Computed values

Q: What does MS-B86bl give for C15 ZrFe2 [Fd-3m] (on the lattice of NpFe2)?
A: The net magnetic moment μ is 1.05 Bohr magnetons per atom.
When unstrained ZrFe2 (Fd-3m) is measured, the saturation moment per atom is 1.153 μB (single crystal, 4.2 K, saturation magnetization).

Task: estimate the DFT-r2SCAN result for CdZrN2 (cadmium zirconium nitride) [No. 141] (remark: doubtful: two programs disagree under PBEsol).
Answer: compression modulus 183 GPa

Q: What does DFT-PBEsol give for the Hf-Ta-Sn compound Hf3TaSn2 [No. 164] (remark: without LO-TO splitting)?
A: The top zone-centre optical mode is 195 cm-1.

Q: What does DFT-PBEsol give for L12 TiIr3 [Pm-3m] (at 2 GPa)?
A: The C44 is 260.1 GPa, the polycrystalline Poisson's ratio ν (Hill average) is 0.262, the vL (polycrystal) is 5.660 km/s, the polycrystalline transverse sound velocity is 3.215 km/s and the Debye temperature (elastic) is 441.4 K.

Q: What does DFT-r2SCAN give for Cu3MgS2TeSe [No. 6]?
A: The mean Cu-site bond distance (CN = 4) is 2.364 Å.

Task: estimate the DFT-r2SCAN result for Cu2ZnHfS4 (copper zinc hafnium sulfide) [No. 82].
Answer: calculated energy band gap 1.55 eV

Task: estimate the DFT-HSE06 result for Rh3MnAs4 (rhodium manganese arsenide) [No. 6].
Answer: average volume per atom 15.8 Å³/atom

Q: What does DFT-PBEsol give for the Mn-Co-Fe compound Mn2CoFe3 [No. 65]?
A: The calculated density is 9.273 g/cc, the average distance from each atom to its closest neighbor is 2.411 Å, the unit-cell parameter a is 3.430 Å, the b is 10.27 Å, the unit-cell parameter c is 3.422 Å and the mean Fe-site bond distance (CN = 12) is 2.421 Å.

Q: What does HSE06+D3 give for hexagonal close-packed Ar (at 1 gigapascals)?
A: The calculated min. direct gap is 10.43 eV.
Experiment gives Ar (Fm-3m) at ambient pressure a band gap of 14.16 eV (limit of the j=3/2 exciton series).

Q: What does G0W0+BSE give for C4H6N2Te2Pb [No. 59] (at 1 gigapascals)?
A: The RI at 589 nm (incl. excitons) is 2.095.

Task: estimate the DFT-PBEsol result for Mn2ZnGa [P4/mmm].
Answer: enthalpy of formation -0.06 eV/atom

Q: What does MACE-MPA-0 (machine-learned potential) give for the Au-Ag-In compound Au7Ag2In2 [No. 12]?
A: The average volume per atom is 20.0 Å³/atom.

Q: What does DFT-HSE06 give for WTa3Si2C6 [No. 156]?
A: The electronic density of states near the Fermi level (within about 0.4 eV) is 0.268 states/eV per atom.

Q: What does DFT-PBEsol give for LiYbGa [P-6m2]?
A: The electronic density of states near the Fermi level (within about 0.2 eV) is 0.556 states/eV per atom.

Q: What does DFT-r2SCAN give for MgSc2Se4 (magnesium scandium selenide) [No. 111]?
A: The average volume per atom is 29.3 Å³/atom.

Q: What does r2SCAN+rVV10 give for Cr6InSi (chromium indium silicide) [No. 200] (remark: doubtful: it includes the strain energy of another functional's geometry)?
A: The enthalpy of formation is 0.23 eV/atom.